First-principles data

When Cu1 Hf1 Zr1 (space group P4/nmm) is calculated with r²SCAN, the ΔH_f is -0.15 eV per atom.
When Al1 Ba1 In1 O4 (space group I4mm) is calculated with HSE, the ΔH_f is -2.32 eV per atom.
When Al1 Co1 Sr2 (space group R3m) (same cell size and shape as Sr2PdAl) is calculated with r²SCAN, the average nearest-neighbor distance is 2.901 Å and the mean bond length between the Co site and its 3 nearest neighbours is 2.529 Å.
When MnPtPdNi (space group P2/m) is calculated with GGA-PBEsol, the magnetic moment per atom is 1.27 μB/atom.
We ran HSE06+BSE on Bi1 O4 P1 (space group I4_1/amd) and found that its median optical transition energy is 7.977 eV.
We ran HSEsol on hexagonal diamond Si (space group P6_3/mmc) (biaxially strained by -2.4% in the (11-20) plane) and found that its calculated direct gap E_g,dir is 1.328 eV. In experiments on unstrained Si (phase not stated), the smallest direct gap is 3.4 eV (4.2 K, at Γ point).
When Cl6 Ni1 Sr1 (space group R-3) is calculated with GGA-PBEsol, the V/N is 23.4 Å³ per atom.
We ran r²SCAN on Cu1 O6 Sr1 Te1 (space group P-31c) and found that its ΔH_f is -1.45 eV per atom.
When Ta4FeP (space group P4/mcc) is calculated with DFT-LDA, the power reflection coefficient at 589 nm is 52.25 %, the refractive index at 589 nm is 4.110, the extinction coefficient κ (λ = 589 nm) is 2.884, the refractive index at 193 nm is 2.172 and the extinction coefficient κ (λ = 193 nm) is 2.292.
We ran r²SCAN on pyrite-type IrO2 (at a pressure of 20 GPa) and found that its V/N is 9.3 Å³ per atom. As measured, IrO2 (P42/mnm) at ambient pressure has a volume of 10.68 Å³/atom (diffraction).
We ran r2SCAN+D3(BJ) on VMo3S7Se (space group Cm) (on the lattice of TaMo3S7Se) and found that its average nearest-neighbor distance is 2.397 Å and its mean bond length between the V site and its 6 nearest neighbours is 2.362 Å.
We ran vdW-DF2 on Cu2 Sb1 Sn1 (space group P-6m2) and found that its V/N is 22.9 Å³ per atom.
We ran DFT-LDA on Np1 P1 Se1 (space group P4/nmm) and found that its ΔH_f is -0.80 eV per atom.
When Cu4 Fe1 S7 Si2 (space group C2) is calculated with MACE-MPA-0 (machine-learned potential) (remark: not the ground state), the ΔH_f is -0.43 eV per atom.
We ran SevenNet-l3i5+D3(BJ) (machine-learned potential) on NaLaSn2O6 (space group P4/mmm) (remark: without LO-TO splitting) and found that its highest-frequency Γ mode without LO–TO splitting is 756 1/cm.
We ran AM05 on β-W (-1.5% [110] uniaxial strain) (remark: doubtful) and found that its mean density of states in a window of roughly ±0.2 eV centred on E_F is 0.365 states/eV per atom.
We ran rev-vdW-DF2 on Mo1 S2 Se2 Te2 W2 (space group P3m1) (biaxially strained by -3% in the (0001) plane) and found that its power reflection coefficient at 589 nm is 41.22 %, its refractive index at 589 nm is 4.371, its extinction coefficient κ (λ = 589 nm) is 0.948, its refractive index at 193 nm is 1.701 and its extinction coefficient κ (λ = 193 nm) is 2.246.
We ran PBE+U on SrEu9Si6 (space group I4/m) and found that its magnetic moment per atom is 3.99 μB/atom.
We ran GGA-PBEsol on ordered AlSb0.5As0.5 (space group R-3m) (remark: without LO-TO splitting) and found that its highest-frequency Γ mode without LO–TO splitting is 383 1/cm.
We ran GGA-PBEsol on Se8 Sn1 Tl4 (space group R3m) (-0.75% [0001] uniaxial strain) and found that its ΔE vs. the undeformed cell is 0.216 meV atom⁻¹ and its σ_uniaxial (tensile > 0) is -0.313 GPa.
We ran PET-MAD-S 1.6 (machine-learned potential) on Y2ScInN4 (space group Pmmm) and found that its ΔH_f is -1.50 eV per atom.
We ran PET-OMAD-S (machine-learned potential) on InGa3N4 (space group R3m) (on the lattice of InAl3N4) and found that its second-order elastic constant C44 is 63.33 GPa, its VRH Poisson's ratio is 0.331, its longitudinal wave speed c_L in a polycrystal is 6.846 km s⁻¹, its speed of sound (shear waves, polycrystal) is 3.438 km s⁻¹ and its Debye temperature (elastic) is 506.0 K.
When ordered RuSi0.5Ge0.5 (space group P3m1) is calculated with r²SCAN, the configurational energy (P-3m1 ordering taken as zero) is 8.547 meV atom⁻¹.
We ran HSE12s on La1 Pd1 Zn1 (space group Pnma) (+1% [001] uniaxial strain) and found that its V/N is 22.1 Å³ per atom.